DFT results

TiO2 [I-42d], same cell size and shape as SnO2 by r2SCAN+D3(BJ)-ATM -> ε(0) 7 [expt.: unstrained TiO2 (phase not stated): static permittivity = 85 (at 1 MHz)]
AlTi4N3 MAX phase, (0001) in-plane biaxial strain of -0.8% by DFT-PBEsol -> E_strained − E_unstrained 1.891 meV per atom, mean in-plane stress (negative in compression) -3.684 GPa
NbSi5C6 [P3m1] by GFN1-xTB (tight binding) -> atomic volume 12 A^3/atom
Fe2Pt3Ni3 [P4mm], -1% biaxial strain in the (001) plane by DFT-PBEsol -> magnetization M 1.1 μB per atom
Ag [Im-3m] by PET-MAD-S 1.6 (machine-learned potential) -> single-crystal elastic constant C11 75.47 GPa, single-crystal elastic constant C12 83.85 GPa, single-crystal elastic constant C44 55.18 GPa
Sn3SeO6 [P-1] by rev-vdW-DF2 -> ΔE_f -1.2 eV/atom
ZnCdO2 [R-3m] by MACE-MPA-0 (machine-learned potential) -> ΔE_f -1.3 eV/atom
V3Se4 [C2/m], spins ferromagnetic by DFT-PBEsol -> a-axis length 13.06 Å, unit-cell parameter b 3.337 Å, c-axis length 6.089 Å, ρ 6.505 g/cm3, mean distance to the closest neighbouring atom 2.458 Å, β (conventional cell) 115.6 degrees [expt.: V3Se4 (C2/m): a = 13.247, b = 3.463, c = 6.204 Å (single crystal, single-crystal structure refinement, on the paper's own axes)]
SnGe2SiO8 [C2/m], +1% biaxial (001) strain at constant perpendicular cell length by HSE06@PBE -> calculated E_g^dir 3.528 eV
NiPt4Ge5 [P3m1] by SevenNet-l3i5 (machine-learned potential) -> ΔE_f -0.3 eV/atom
corundum-type Ga2O3, at 1.5 gigapascals by HSE06@PBE -> calculated band-gap energy 4.1 eV [expt.: Ga2O3 (α, corundum, R-3c) at ambient pressure: band gap = 5.1 eV]
PtNiF6 [R-3], (0001) in-plane biaxial strain of -0.75% by DFT (LDA) (remark: doubtful) -> harmonic average of the effective mass of holes over crystal directions 4.537 m0
GeF2 [P212121], (100) in-plane biaxial strain of -3% by DFT (LDA) -> atomic volume 14 A^3/atom [expt.: unstrained GeF2 (P212121): volume = 16.73 Å³/atom (diffraction)]
HfSi5N8 [Pm], on the lattice of GeSi5N8 by DFT-PBE -> calculated E_g^dir 3.283 eV
Ni2Pt3CoFe2 [Pmm2], (001) in-plane biaxial strain of +1.5% by DFT-PBEsol (remark: doubtful) -> density of states within about 0.2 eV of the Fermi energy 0.799 states/eV per atom, DOS spin polarization near E_F -52.82 %, E_strained − E_unstrained 5.823 meV per atom
AlCuSiSe4 [Ama2] by DFT-PBEsol (remark: doubtful) -> density of states within about 0.4 eV of the Fermi energy 0.285 states/eV per atom
SnGeSi4 [Imm2], (001) in-plane biaxial strain of -1.5% by GFN1-xTB (tight binding) -> atomic volume 24 A^3/atom
Al2TeSe, sheet, +1% biaxial strain in its plane by PET-OMat-S+D3(BJ) (machine-learned potential) -> E_strained − E_unstrained 1.683 meV per atom, average in-plane stress σ_2D (+ tensile, − compressive) 0.795 N/m
Al2Ga2P2AsSb [Cm], -0.5% biaxial strain in the (100) plane by GFN1-xTB (tight binding) -> E_strained − E_unstrained 0.512 meV per atom, mean in-plane stress (negative in compression) -0.717 GPa
sc As by DFT-PBE -> density of states within about 0.2 eV of the Fermi energy 0.441 states/eV per atom
CoPd2Ni [Cm] by EAM (force field) -> lowest zone-centre optic mode frequency (negative when imaginary) 94.86 cm-1
cubic ZrO2 [Fm-3m] by DFT-PBEsol -> harmonic average of the effective mass of holes over crystal directions 0.703 m0
Nb2Ti2ZrN5 [R3m] by AM05 -> calculated band-gap energy 0.0 eV
NbW3O8 [P2/m] by DFT (LDA) -> density of states within about 0.4 eV of the Fermi energy 0.361 states/eV per atom